1. Ru2 Se7 Sr3 (I4/mmm): MACE-MPA-0 (machine-learned potential) (remark: doubtful: it relaxed to a cell whose proportions differ from the given one's by over 8%) formation energy per atom -0.9 eV atom⁻¹
2. Ba2 Ge1 O6 Zr1 (P4/mmm): HSE12s strong-absorption onset (α = 10 μm⁻¹) 6.147 eV, optical reflectivity at a wavelength of 589 nm 11.46 %, optical constant n at 589 nm 2.024, extinction coefficient at 589 nm 0.000, optical constant n at 193 nm 2.658, extinction coefficient at 193 nm 0.276
3. Al2 Ni1 Sc1 (Cmcm), uniaxially strained by +3.6% along [100]: r2SCAN first-shell Ni bond distance (max.) 2.976 Å, average transverse strain -1.121 %
4. V3HfSSe7 (Cm): HSE06 DOS within ~0.4 eV of E_F 0.210 states/eV per atom, degree of spin polarisation around E_F 53.77 %, max. atomic spin moment m_s 1.611 μ_B
5. O4 Sr2 Ta1 (I4/mmm), uniaxially strained by +3% along [100]: WC DOS within ~0.2 eV of E_F 0.368 states/eV per atom
6. 2H-CuAlO2, uniaxially strained by +1.6% along [11-20]: r2SCAN+D3(BJ) (remark: doubtful) reciprocal of the direction-averaged inverse hole effective mass 8.321 m₀ [measured: unstrained CuAlO2 (delafossite 3R, R-3m): hole mass = 0.6 m_e (single crystal, in the basal plane, 300 K, ARPES)]
7. Ag2 Bi1 In5 Ni2 (P3m1), +1.5% (0001) biaxial strain: PBEsol calculated E_g 0.0 eV
8. KBiRu2O6 (P4/mmm): WC calculated E_g 0.0 eV
9. C34H54S2 (P-1): HSE06+D3 electron effective mass 4.02 m₀
10. Ni1 Pd2 Sn1 (P4/mmm): HSE06 V/N 15 A^3/atom
11. As1 Ba2 Bi1 Zn1 (P21/m), -3% (010) biaxial strain: HSE06 calculated E_g 0.7 eV
12. Cu2 Hg1 Sn1 Te4 (Aem2): PBEsol formation energy per atom -0.1 eV atom⁻¹
13. Al5 Ti1 W2 (P4/mmm): LAK (remark: doubtful: it includes the strain energy of another functional's geometry) formation energy per atom -0.2 eV atom⁻¹
14. Al2 As3 Ga2 Sb1 (R3m): HSE06 calculated minimum direct band gap 0.741 eV
15. Mn4Rh4Ir3PtSi4 (P-43m): PBEsol DOS within ~0.4 eV of E_F 0.614 states/eV per atom, degree of spin polarisation around E_F -16.80 %, max. atomic spin moment m_s 3.621 μ_B
16. HfAl3C2N2 (C2/m): HSE06 formation energy per atom -0.4 eV atom⁻¹